Measurements on undoped CdSnO3 (Pnma) find a band gap of 3.0 eV (powder). According to DD-RSH-CAM, Au replacing Cd in orthorhombic perovskite cadmium metastannate (1/8 substitution) has a calculated widest band gap in the vicinity of the Fermi level of 2.760 eV, a calculated HOMO-LUMO energy gap ΔEHL of 2.760 eV, a M_tot per cell of 1 Bohr magnetons and a maximum local spin moment of 0.581 Bohr magnetons.

According to r2SCAN0, HP3-silicon(IV) sulfide has a calculated widest band gap in the vicinity of the Fermi level of 5.132 eV and a calculated HOMO-LUMO energy gap ΔEHL of 5.132 eV.

According to MS-PBEl, Ge substituting for Bi in Mg2BiPO6 (Cmcm) (1 in 4) has a calculated widest band gap in the vicinity of the Fermi level of 1.507 eV and a calculated HOMO-LUMO energy gap ΔEHL of 1.507 eV.

According to PBEsol, RbH2SeI (Pmma) (remark: doubtful: it relaxed to a cell whose proportions differ from the given one's by over 8%) has a calculated widest band gap in the vicinity of the Fermi level of 3.539 eV and a calculated HOMO-LUMO energy gap ΔEHL of 3.539 eV.

According to HSE06, a neutral vacant Fr site in FrPbF3 (R3c) (30 atoms/cell) has a calculated widest band gap in the vicinity of the Fermi level of 3.287 eV and a calculated HOMO-LUMO energy gap ΔEHL of 0.000 eV.

In experiments on Ag5SbS4 (Cmc21), the band gap is 1.62 eV (stephanite, powder, diffuse reflectance spectroscopy). According to LDA, Ag5SbS4 (Cmc21) has a calculated widest band gap in the vicinity of the Fermi level of 0.454 eV and a calculated HOMO-LUMO energy gap ΔEHL of 0.454 eV.

At the HSE06 level, Au replacing Fe in rhombohedral bismuth iron oxide (1/8 substitution) shows a calculated widest band gap in the vicinity of the Fermi level of 2.329 eV, a calculated HOMO-LUMO energy gap ΔEHL of 2.329 eV, a M_tot per cell of 3 Bohr magnetons and a maximum local spin moment of 4.064 Bohr magnetons.

At the HSE06 level, F substituting for O in RbAgO2 (Pmmm) (1 in 16) shows a calculated widest band gap in the vicinity of the Fermi level of 0.973 eV, a calculated HOMO-LUMO energy gap ΔEHL of 0.973 eV, a M_tot per cell of 1 Bohr magnetons and a maximum local spin moment of 0.228 Bohr magnetons.

Experimentally, PdS (P42/m) has a band gap of 1.6 eV (approximate, n-type). At the PBE0 level, vysotskite (palladium monosulfide) (P42/m) shows a calculated widest band gap in the vicinity of the Fermi level of 1.542 eV and a calculated HOMO-LUMO energy gap ΔEHL of 1.542 eV.

According to MGGAC, Ga substituting for Ti in TiSi2C3 (P3m1) (1 in 9) has a calculated widest band gap in the vicinity of the Fermi level of 1.758 eV and a calculated HOMO-LUMO energy gap ΔEHL of 0.000 eV.

At the DSH level, orthorhombic potassium metaniobate shows a calculated widest band gap in the vicinity of the Fermi level of 4.653 eV and a calculated HOMO-LUMO energy gap ΔEHL of 4.653 eV.

According to PBEsol+D3(BJ), a neutral He interstitial in ordered CdS0.5Se0.5 (I-42d) (40 atoms/cell) has a calculated widest band gap in the vicinity of the Fermi level of 0.715 eV and a calculated HOMO-LUMO energy gap ΔEHL of 0.715 eV.

At the r2SCAN level, a neutral vacant U site in Ba2CaUO6 (P21/c) (40 atoms/cell) shows a calculated widest band gap in the vicinity of the Fermi level of 0.931 eV and a calculated HOMO-LUMO energy gap ΔEHL of 0.835 eV.

Experiment gives undoped ZnS0.5Te0.5 (alloy) a band gap of 2.36 eV. At the r2SCAN level, As substituting for S (site 1 of 2) in Zn2STe (R3m) (1 in 8) shows a calculated widest band gap in the vicinity of the Fermi level of 1.032 eV and a calculated HOMO-LUMO energy gap ΔEHL of 0.000 eV.

According to HSE06, ordered Sn0.875Ge0.125O (P4mm) has a calculated widest band gap in the vicinity of the Fermi level of 0.456 eV and a calculated HOMO-LUMO energy gap ΔEHL of 0.456 eV.

At the HSE06 level, Pb3SnSSe3 (R3m) shows a calculated widest band gap in the vicinity of the Fermi level of 0.547 eV and a calculated HOMO-LUMO energy gap ΔEHL of 0.547 eV.

At the HISS level, S replacing O (2-fold site) in CaGa2As2O7 (R32) (doped with 14.3% sulfur) shows a calculated widest band gap in the vicinity of the Fermi level of 4.686 eV and a calculated HOMO-LUMO energy gap ΔEHL of 4.686 eV.

According to r2SCAN50, a neutral Al-on-In antisite (next to 2 As and 2 P) in In3Al3P2As4 (C222) (24 atoms/cell) has a calculated widest band gap in the vicinity of the Fermi level of 4.210 eV and a calculated HOMO-LUMO energy gap ΔEHL of 4.210 eV.

In the lab, undoped NiMoO4 (P2/c) shows a band gap of 1.7 eV (polycrystal, 295 K, optical reflectance edge). According to r2SCAN, Ti replacing Mo in wolframite-type nickel(II) molybdate (P2/c) (1/8 substitution) (remark: not the ground state) has a calculated widest band gap in the vicinity of the Fermi level of 0.729 eV and a calculated HOMO-LUMO energy gap ΔEHL of 0.129 eV.

According to r2SCAN+D3(BJ), CaLa2RuO6 (P21/c) has a calculated widest band gap in the vicinity of the Fermi level of 1.361 eV and a calculated HOMO-LUMO energy gap ΔEHL of 0.503 eV.

At the HSE06 level, As replacing Al in monoclinic aluminum orthoniobate (1/6 substitution) shows a calculated widest band gap in the vicinity of the Fermi level of 3.200 eV and a calculated HOMO-LUMO energy gap ΔEHL of 3.200 eV.

In experiments on undoped BaCu2S2 (α, Pnma), the band gap is 2.3 eV. According to r2SCAN, a neutral vacant S site (site 2 of 2) in alpha-BaCu2S2 (40 atoms/cell) has a calculated widest band gap in the vicinity of the Fermi level of 0.668 eV and a calculated HOMO-LUMO energy gap ΔEHL of 0.668 eV.

According to r2SCAN, Cl substituting for O (site 2 of 4) in SrCaU2O8 (P2/m) (1 in 16) has a calculated widest band gap in the vicinity of the Fermi level of 2.021 eV and a calculated HOMO-LUMO energy gap ΔEHL of 0.051 eV.

At the r2SCANh level, Hg2SnSiP4 (I-4) shows a calculated widest band gap in the vicinity of the Fermi level of 1.294 eV and a calculated HOMO-LUMO energy gap ΔEHL of 1.294 eV.